crystal; space group; system; theory; remark; result; measured
ordered Sn0.25Si0.75; Fmm2, no. 42; -; rSCAN; -; volume 24.7 Å³/atom; -
diamond cubic Si; Fd-3m; -; PET-OMat-S (machine-learned potential); -; bulk modulus 86 GPa; bulk modulus = 97.83 GPa (diamond, single crystal, from stiffness constants)
ZrVMnOs; F-43m, no. 216; -; LDA; doubtful: it includes the strain energy of another functional's geometry; formation energy -0.17 eV/atom; -
HfTa2NbN4; P-6m2, no. 187; P-6m2 order with 20% unlike pairs; MACE-MPA-0 (machine-learned potential); -; volume 10.9 Å³/atom; -
NaLiFe2F6; Amm2; +2% uniaxial strain along [001]; GGA-PBEsol; -; volume 10.7 Å³/atom; -
CsReSe4; I4_1/amd, no. 141; -; MACE-MPA-0+D3(BJ) (machine-learned potential); -; formation energy -0.37 eV/atom; -
SnWS4; P2/m; -; r²SCAN+rVV10; -; "density 5.625 g/cm³; mean distance to the nearest neighbour 2.437 Å; lattice constant a 5.658 Å; lattice constant b 3.460 Å; lattice constant c 6.501 Å; β of the conventional cell 92.28 °"; -
rhombohedral lanthanum manganite; -; spins alternating (0001) planes; GGA-PBEsol; -; "density of states within about 0.2 eV of the Fermi level 0.316 states/eV per atom; spin polarisation near the Fermi level 87.54 %; largest spin moment on one atom 3.931 μB; energy relative to the ferromagnetic start 176.5 meV per Mn atom"; LaMnO3 (orthorhombic, Pnma): ordered moment = 3.87 μB (for Mn)
RuCoNi2Si8; P4/mmm, no. 123; -; GGA-PBE; -; formation energy -0.39 eV/atom; -
lanthanum scandate; P3m1, no. 156; -; r²SCAN; -; volume 13.9 Å³/atom; LaScO3 (Pnma): volume = 13.31 Å³/atom (diffraction)
SnBiSbSe4; -; freestanding sheet; GGA-PBE; -; mean in-plane Young's modulus of the sheet 80.72 N/m; -
Cs2SnF6; Fm-3m; -; LDA; without LO-TO splitting; highest zone-center phonon frequency 555 cm-1; -